Simulation summary

PBEsol run on rhombohedral Bi2Te3 in R-3m finished: elastic constant C33 = 40.4 GPa, elastic constant C44 = 29.3 GPa, elastic constant C66 = 27.0 GPa; vs expt.: C33 52 GPa (Brillouin scattering near the c axis), C44 27.38 GPa (single crystal, 300 K, sound velocity), C66 23.35 GPa (single crystal, 300 K, sound velocity)
AM05 run on euclase (BeAlSiO4(OH)) finished: elastic constant C33 = 302 GPa, elastic constant C44 = 99.4 GPa, elastic constant C66 = 77.7 GPa
revTPSS run on kagome metal CsTi3Bi5 finished: elastic constant C33 = 18.1 GPa, elastic constant C44 = 11.1 GPa, elastic constant C66 = 27.3 GPa
PBE run on Cr2GaC in P63/mmc, hexagonal finished: elastic constant C33 = 315 GPa, elastic constant C44 = 123 GPa, elastic constant C66 = 116 GPa
PBE+U run on beta-Mo2N finished: elastic constant C33 = 274 GPa, elastic constant C44 = 81.9 GPa, elastic constant C66 = 77.6 GPa
r2SCAN+rVV10 run on YAP (YAlO3) finished: elastic constant C33 = 394 GPa, elastic constant C44 = 149 GPa, elastic constant C66 = 172 GPa
r2SCAN+D4 run on xenotime TbPO4 finished: elastic constant C33 = 386 GPa, elastic constant C44 = 76.3 GPa, elastic constant C66 = 16.0 GPa
revTPSS run on Ba2YCu4O8 in Cmmm finished: elastic constant C33 = 201 GPa, elastic constant C44 = 19.4 GPa, elastic constant C66 = 57.5 GPa